Calculated properties

crystal  symmetry  case  observed  theory  remark  result
cubic ZrO2(110) on top of MgSe2(110)  -  -  -  r2SCAN+rVV10  -  work of separation 1.33 J/m²; shortest distance across 1.88 Å; interface dipole -1.80 eV
Sc6Al2N  Fm-3m, #225  element: H  -  the filling of voids (a learned potential's choice of filling)  -  H atoms taken up per formula unit 1
Ti5Si3/InGaAs2(110) contact  -  -  -  r²SCAN  -  interface energy 0.698 J/m²
Fm-3m RbH(100) on Pnma SrCaSn(001)  -  -  -  r2SCAN+rVV10 with HSE06 band edges  -  valence offset (film less substrate) -3.40 eV; conduction offset (film less substrate) -0.115 eV
Ag(111) on top of hexagonal BN(0001)  -  -  -  r2SCAN+rVV10  this method failed a lab check: work of separation  work of separation 0.460 J/m²
K0.5Na0.5SbO3/PbTiO3 heterojunction, coherently strained to (001)-oriented KTaO3  -  -  -  a dielectric-dependent hybrid with spin–orbit coupling  -  hole barrier from the first layer into the second -1.62 eV; computed first layer's gap 1.95 eV; computed second layer's gap 2.37 eV
La2Y2O5(O2)  P-3m1, #164  -  -  HSE  -  computed band gap 4.76 eV
cubic ZnS(100) on top of SiO2(001) (P4_12_12)  -  -  -  r2SCAN+rVV10  -  shortest distance across 1.87 Å
Ti3NbC3H  R3m, #160  -  -  r²SCAN  -  bulk modulus 227 GPa
single-layer Sb2Te3 contacted by Cu(100)  -  -  -  r2SCAN+rVV10  -  unrelaxed work of separation 1.24 J/m²; spacing 2.29 Å; work function of the contact 4.66 eV; change of vacuum level on adding the sheet -0.351 eV
ErPt2 Laves phase  -  -  formation enthalpy -323.3 kJ/mol (powder, direct synthesis calorimetry)  r²SCAN  -  formation energy -1.20 eV per atom
tetragonal MoO2(101) on top of AgAlTe2(101)  -  -  -  r2SCAN+rVV10  -  shortest distance across 1.77 Å; interface dipole -1.34 eV
single-layer PtSe2 contacted by Tl(0001)  -  -  -  r2SCAN+rVV10  -  unrelaxed work of separation 0.581 J/m²; spacing 2.91 Å; work function of the contact 3.63 eV; change of vacuum level on adding the sheet 1.02 eV
Ru(0001) on ZnF2(100) (rutile structure)  -  -  -  r2SCAN+rVV10  this method failed a lab check: a work of adhesion's change between two substrates  work of separation 0.940 J/m²; work of adhesion (at most twice the metal's surface energy) 0.940 J/m²; contact angle 135 degrees
Sc5Si3(10-10) on SrSnO3(001)  -  -  -  r2SCAN+rVV10 with HSE06 band edges  this method failed a lab check: a barrier's change between two metals on one substrate  electron barrier -0.493 eV; hole barrier 4.07 eV
PrCd(110) on top of Ga2AsP(100) [zincblende (110)]  -  -  -  r2SCAN+rVV10  this method failed a lab check: work of separation  work of separation 2.09 J/m²
BaNiF6(11-20) on top of SrNiF6(11-20)  -  -  -  r2SCAN+rVV10  -  work of separation 0.802 J/m²; shortest distance across 2.68 Å; interface dipole -0.262 eV
Cu(111) on monoclinic Ga2O3(100)  -  -  Cu on Ga2O3 (β): Schottky barrier for electrons 1.13 eV (n-type, doping 5-8E18 per cm3, e-beam evaporated contact, ideality factor 1.53, I-V)  r2SCAN+rVV10 with HSE06 band edges  this method failed a lab check: a barrier's change between two metals on one substrate  electron barrier 0.560 eV; hole barrier 3.61 eV
ZnSiN2(010) on top of MgSiN2(010)  -  -  -  r2SCAN+rVV10  -  work of separation 4.84 J/m²; shortest distance across 1.75 Å; interface dipole 0.978 eV
MgTe(11-20) on top of Sr2Ge(001)  -  -  -  r2SCAN+rVV10  -  work of separation 0.836 J/m²; shortest distance across 2.56 Å; interface dipole 0.986 eV
Y3Ge4(001) on top of InGaSb2(100) [zincblende (110)]  -  -  -  r2SCAN+rVV10  this method failed a lab check: work of separation  work of separation 1.29 J/m²
cubic CdS(100) on top of RuSe2(100)  -  -  -  r2SCAN+rVV10  -  work of separation 1.00 J/m²; shortest distance across 2.58 Å; interface dipole -0.476 eV
Y8CN3  R-3m, #166  -  -  r2SCAN+rVV10  -  largest atomic moment 0.14 μB; magnetisation 0.00 T; size of the spin polarisation at Fermi level 0.00 %; lead of parallel spins over the best other order -8 meV per magnetic atom
Ta6C2N  Pbcn, #60  -  -  r²SCAN  -  volume 13.6 Å³ per atom